First-principles data

| Crystal | Symmetry | Case | Method | Computed E_g [eV] | expt. |
|---|---|---|---|---|---|
| sphalerite ZnSe | - | (001) biaxial strain, ε = +1.5% | PBE0@PBE | 2.99 | unstrained ZnSe (zincblende, F-43m): band gap = 2.82 eV (0 K) |
| tetragonal AgInTe₂ | #122 | - | r²SCAN+rVV10 | 0.52 | band gap = 1.0 eV |
| rutile SnO2 | P42/mnm | -1.5% biaxial strain in the (001) plane | HSE06@PBE | 2.89 | unstrained SnO2 (rutile, P42/mnm): band gap = 3.7 eV (0 K) |
| trigonal HfWC₂ | #164 | - | LDA | 0.00 | - |
| tetragonal TaMo₃ | #123 | lattice fixed to that of WMo₃ | PBEsol | 0.00 | - |
| beta-Li₃Sb | - | - | LDA | 0.77 | band gap = 1.25 eV (β) |
| B3 ZnO | - | uniaxial [001] strain of -1% | PBE0@PBE | 3.15 | unstrained ZnO (zinc blende, F-43m): band gap = 3.27 eV |
| L12 TaCo3 | Pm-3m | +2% uniaxial strain along [001] | LDA | 0.00 | - |
| T2-MgAl₂C₂ | - | P = 2 GPa | PBE | 1.71 | - |
| hexagonal VSe | #194 | lattice fixed to that of VP | HSE06 | 0.00 | - |
| CaC2-I | I4/mmm | - | GW (G0W0 from PBE) | 3.21 | - |
| tetragonal ordered Cs₀.₅Rb₀.₅Cl | #123 | - | r2SCAN | 5.40 | - |
| trigonal CaZn₂As₂ | #164 | - | PBE | 0.37 | - |
| cubic RuTi | #221 | lattice fixed to that of RuAl | PBEsol | 0.00 | unstrained RuTi (B2, Pm-3m): band gap = 0 eV (a metal, no gap) |
| tetragonal TiSi₂C₃ | #119 | +1% (001) biaxial strain, out-of-plane dimension fixed | HSE06 | 1.66 | - |
| rhombohedral SrHgO₂ | #166 | - | LDA | 2.25 | - |
| cubic TaMo | #221 | - | PBEsol | 0.00 | - |
| rock-salt MgSe | Fm-3m | - | PBEsol+D3 | 1.81 | MgSe (zinc blende, F-43m): band gap = 4.05 eV (300 K) |
| antiperovskite Sr3NSb | Pm-3m | +0.8% biaxial strain in the (111) plane | HSE06 | 0.94 | unstrained Sr3NSb (Pm-3m): band gap = 1.15 eV (powder, diffuse reflectance) |
| delafossite CuGaO2 | R-3m | - | mBJ | 1.34 | band gap = 2.55 eV (powder, optical absorption) |
| tetragonal NbN | #109 | - | PBE | 0.32 | NbN (Fm-3m): band gap = 0 eV (a metal, no gap) |
| HfSiC2 | P3m1 | - | HSE06@PBE | 1.95 | - |
| gersdorffite-P213 (NiAsS) | - | - | HSE06 | 0.00 | - |
| PtK2 | Fm-3m | - | HSE06 | 2.26 | - |
| cubic LaSe | #225 | lattice fixed to that of LaSb | r2SCAN | 0.00 | unstrained LaSe (NaCl type, Fm-3m): band gap = 0 eV (a metal, no gap) |
| rock-salt NaBr | Fm-3m | - | HSE06@PBE | 5.33 | band gap = 7.1 eV |
| cubic InAs | #216 | - | HSEsol | 0.32 | band gap = 0.35 eV (bulk) |
| ZnTe | F-43m | +1.5% biaxial strain in the (001) plane | GW (G0W0 from PBE) | 2.12 | unstrained ZnTe (sphalerite, F-43m): band gap = 2.25 eV (at Γ) |
| fluorite-type SrCl₂ | - | +3% (001) biaxial strain, out-of-plane dimension fixed | HSE06@PBE | 6.33 | unstrained SrCl2 (Fm-3m): band gap = 7.5 eV |
| PtS | P42/mmc | -2% biaxial strain in the (001) plane | GW (G0W0 from PBE) | 1.08 | unstrained PtS (P42/mmc): optical gap = 0.8 eV (298 K) |
| tetragonal TiHfCN | #123 | - | WC | 0.00 | - |
| rock salt TiN | - | P = 3 GPa | r2SCAN | 0.00 | TiN (rock-salt (B1), Fm-3m) at ambient pressure: band gap = 0 eV (a metal, no gap) |